DFT results

Cd₆S₄SeTe in P3m1, #156
functional: PBEsol+D3(BJ)
remark: doubtful: it includes the strain energy of another functional's geometry
ΔH_f: -0.52 eV/atom

Ge₂SiC₂ in Ima2, #46
functional: DFT (r2SCAN)
ΔH_f: 0.67 eV/atom

PbSrCu₂Lu₂Se₆ in Amm2, #38
functional: hybrid DFT (HSE06)
ΔH_f: -1.44 eV/atom

NbCrMo₂N₄ in P-3m1, #164
functional: DFT (PBEsol)
ΔH_f: -0.76 eV/atom

ScCdPS in R3m, #160
functional: DFT (LDA)
ΔH_f: -0.86 eV/atom

Al₅NiTi₄ in P4/mmm, #123
functional: PET-OMat-S (machine-learned potential)
ΔH_f: -0.47 eV/atom

PtFe in Pm-3m, #221
functional: DFT (r2SCAN)
remark: not the ground state
ΔH_f: -0.18 eV/atom
lab value: PtFe (P4/mmm): formation enthalpy -45.9 kJ/mol, or -0.238 eV per atom (give or take 0.02)

Ca2Rh2Zn in Immm
functional: MACE-MPA-0 (machine-learned potential)
ΔH_f: -0.49 eV/atom